At the r2SCAN level, ruthenium diboride (RuB2) [P63/mmc, No. 194] shows a magnetization M of 0.00 μ_B/atom. At the derived from the study of a defect (r2SCAN, against HSE06's band edges), and from the study of self-trapping (r2SCAN, with the carrier's self-interaction removed) level, Hf2TiSnO8 [P2] shows a hole-to-proton replacement energy of -1.72 eV. At the r2SCAN+rVV10 level, IrSbS3 [Pnma, No. 62] shows a magnetization M of 0.00 μ_B/atom. According to r2SCAN+D4, the (010) surface of germanium(II) selenide (GeSe) [Cmcm, No. 63] has an E_vac − EF of 4.76 eV. Measurements on GeSe (Pnma) find a work function of 5.27 eV (photoemission). According to HSE06, HfSn3O8 [P2/c, No. 13] has a calculated direct band gap of 3.94 eV and a calculated electronic band gap Eg with SOC included of 3.89 eV. According to r2SCAN, In2GaAlP4 [P-42c, No. 112] has a calculated E_gap of 1.86 eV. In the lab, Al0.25Ga0.25In0.5P (alloy, F-43m) shows a band gap of 2.25 eV (disordered alloy, at direct-indirect crossover composition). At the r2SCAN+rVV10 level, Rb5In4I9 [P4/mmm] shows a formation energy of -1.15 eV atom⁻¹. At the r2SCAN level, Ca2Hf2Al6C7 [P-3m1, No. 164] shows a mean atomic volume of 13.4 Å³/atom. According to r2SCAN, BeB2O4 [P1, No. 1] has a ρ_calc of 3.16 g/cm³, a decomposition energy (negative if stable) of 32 meV atom⁻¹ and an E_coh per atom of 6.61 eV atom⁻¹. At the r2SCAN level, the (101) surface of norbergite-type Al3BO6 shows an ionization potential (IP) of 6.97 eV. At the r2SCAN level, BaRu2P2 [I4/mmm] (face: (0 0 1)) shows a mean surface energy of the equilibrium morphology of 1.22 J/m², a proportion of the equilibrium particle surface occupied by the dominant facet type of 32 %, a flatness of the equilibrium crystal habit of 1.84, an equilibrium crystal shape (ECS) elongation of 1, a sphericity (Wulff construction) of 0.89 and a formation energy of a 5-nanometer particle of -0.878 eV atom⁻¹. According to r2SCAN+rVV10, cadmium hydroxide fluoride (Cd(OH)F) [P63mc, No. 186] has a shear modulus of elasticity of 14 GPa and a Young's modulus of elasticity of 40 GPa. At the r2SCAN+rVV10 level, the (110) surface of CoZn3 [Pm-3m, No. 221] shows an E_vac − EF of 4.01 eV. According to r2SCAN, ZnGa3Ge2As3Te [P-3m1, No. 164] has a ρ_calc of 5.36 g/cm³, a decomposition energy (negative if stable) of 93 meV atom⁻¹, an E_coh per atom of 3.16 eV atom⁻¹ and a total DOS at the Fermi energy of 0.24 per eV per atom. At the r2SCAN level, NaSc6SiBr12 [R-3, No. 148] shows an incompressibility of 22 GPa. At the r2SCAN level, H_i in Ba6Y6RhPd24Zn8 [Amm2, No. 38] shows a binding energy Eb of one inserted H atom of 1.22 eV, a ΔV_rel(H_i) of -5.5 Å3 and a change in total magnetization of the cell upon insertion of one H atom of 0.00 Bohr magnetons. At the r2SCAN level, the (010) surface of LuYO2(O2) [Cm] shows an E_surf of 1.53 J/m². According to r2SCAN+rVV10, the (0001) surface of NaAlSnP2 [R3m, No. 160] (remark: may be polar) has an E_surf of 0.57 J/m². At the r2SCAN+rVV10 level, cubic calcium metagermanate perovskite shows a shear modulus of elasticity of 139 GPa and a Young's modulus of elasticity of 342 GPa. As measured, CaGeO3 (Pnma) has a shear modulus of 109.5 GPa (ultrasonic interferometry with synchrotron X-rays). According to r2SCAN+rVV10, Pb3SnTe4 [Pmm2] has a mean atomic volume of 33.7 Å³/atom. According to a fit to the RPA's screening (on r2SCAN's bands), LaLuSi2Se6 [R3, No. 146] has a reciprocal screening length of 1.19 Å⁻¹. According to r2SCAN, actinium sesquioxide (Ac2O3) [P-3m1, No. 164] (spin-unpolarized) has a formation energy of -3.60 eV atom⁻¹. At the HSE06 level, Ca2ScAlO5 [Ima2] shows a calculated direct band gap of 5.19 eV. At the r2SCAN level, La3TaS7 [P63mc, No. 186] shows a ρ_calc of 4.91 g/cm³ and an E_coh per atom of 5.71 eV atom⁻¹.